First-principles data

compound  symmetry  system  functional  remark  result  experimental value
Pd₃P₂S₈  P-3m1, No. 164  -  HSE06  -  electronic part of the relative permittivity (εel) 5.77; index of refraction 2.40; Δn 0.089; reflectivity below the band gap 0.170; optical polarizability 43.5 Å³ per formula unit  -
Na₅NpO₆  C2/m, No. 12  -  r2SCAN  without LO-TO splitting  maximum zone-center phonon frequency (no LO-TO splitting) 685 cm-1  -
BiGaTeO₆  P312, No. 149  -  r2SCAN  -  ordinary refractive index 2.154; nc 2.168  -
KTaB₂O₆  Pmn2₁, No. 31  electrons in the conduction band  HSE06+SOC  -  peak thermoelectric power factor per relaxation time at 300 K 7.3 ×10¹⁰ W/(m K² s); peak thermoelectric power factor per relaxation time at 600 K 21 ×10¹⁰ W/(m K² s); peak thermoelectric power factor per relaxation time at 900 K 37 ×10¹⁰ W/(m K² s)  -
Sr₂NdTaO₆  P2₁/c, No. 14  -  r2SCAN  -  average volume per atom 14.8 A^3/atom  volume = 14.67 Å³/atom (diffraction)
WZ InP  -  free holes  PBEsol on HSE06 bands+SOC  -  total DOS mass md* at T = 300 K 0.66 m_0; band-edge effective density of states at T = 300 K 1.3 ×10¹⁹ per cm³; calculated Seebeck coefficient S at 300 K and 1 × 10¹⁸ cm⁻³ 420 μV K⁻¹; calculated maximum power factor S²σ at T = 300 K 16 μW/(cm K²); electronic part of the relative permittivity (εel) 9.30; static dielectric constant 12.0  -
RbSm₂CuSe₄  Cmcm, No. 63  -  r2SCAN+rVV10  -  specific heat capacity at constant volume cV (T = 298 K) 0.252 J/g·K  -
NdTm₃S₆  P2₁/m, No. 11  -  r2SCAN  4f levels left out  energy above the convex hull 0.0 meV/atom; ρ_calc 6.12 g/cm³  -